First-principles data

compound  symmetry  functional  remark  atomic volume [Å^3/atom]  experiment
CoNiAl2  P4/mmm  PBEsol  -  11.5  -
InGaAsSb  Pmm2  PBE  -  29.7  -
AlBAs2  P-4m2, no. 115  PET-OMat-S (machine-learned potential)  -  18.6  -
YAl3PN3  Cm  PBE  -  14.3  -
WSi2  Fmmm  PET-OMAD-S (machine-learned potential)  -  13.4  WSi2 (I4/mmm): volume = 13.48 Å³/atom (diffraction)
Ca3NiTiO6  R-3c, no. 167  rigid-ion Morse (force field)  -  12.1  -
Sb2Se2S  Pnma, no. 62  MACE-MPA-0+D3(BJ) (machine-learned potential)  -  26.5  -
ordered YSc0.5In0.5N2  C2/m, no. 12  SevenNet-l3i5 (machine-learned potential)  -  13.5  -
ordered Na0.5Li0.5NbO3  R3, no. 146  SevenNet-l3i5 (machine-learned potential)  -  12.5  -
TiVO4  Cmmm  PBE  -  10.4  -
ordered Sn0.25Si0.125Ge0.625  P-42m, no. 111  r²SCAN  -  25.3  -
YAl3N4  C2/m  MACE-MPA-0 (machine-learned potential)  -  10.6  -
hexagonal cadmium(II) telluride  -  PBE  -  36.3  CdTe (F-43m): volume = 34.01 Å³/atom (diffraction)
ordered Ge0.5Sn0.5O2  P2_1/c, no. 14  SevenNet-l3i5+D3(BJ) (machine-learned potential)  -  10.9  -
GeSi2O6  C222, no. 21  PBE  -  14.9  -
Na2In3Pb3  Pmmm  PBE  -  28.4  -
ordered In0.5Ga0.5Bi  P3m1, no. 156  PBEsol  -  34.8  -
Ag2CuSn  P2_1/m, no. 11  PBEsol  -  16.8  -
trigonal tellurium  -  PBE  -  34.6  volume = 34.00 Å³/atom (diffraction)
face-centered cubic nickel  -  PBEsol  -  10.4  volume = 10.94 Å³/atom (diffraction)
Nb4C2PS  P-6m2, no. 187  PBE  -  13.7  -
TiGeSi  C2/c, no. 15  PBEsol  -  14.6  -
Ga3AlN4  Pm  GFN1-xTB (tight binding)  -  12.8  -
SnSi2Ge3  I-4m2  PBE  -  25.0  -
marcasite iron ditelluride  -  PBE  -  21.2  volume = 21.44 Å³/atom (diffraction)
TaWN2  P3m1, no. 156  MACE-MPA-0 (machine-learned potential)  -  12.2  -
Cs2AgGaF6  Fm-3m, no. 225  WC  -  16.8  -
HfTiO4  Pmc21  MACE-MPA-0 (machine-learned potential)  doubtful  19.1  -
SrCu2Sb2  P4/nmm  PET-OMAD-S (machine-learned potential)  -  21.7  -
ordered Al1.5In0.5O3  Pc, no. 7  PBE  -  9.5  -
ordered K0.5Li0.5Ta0.5Nb0.5O3  R3, no. 146  MACE-MPA-0 (machine-learned potential)  -  13.2  -
CSi3  P-4m2, no. 115  GFN1-xTB (tight binding)  -  16.0  -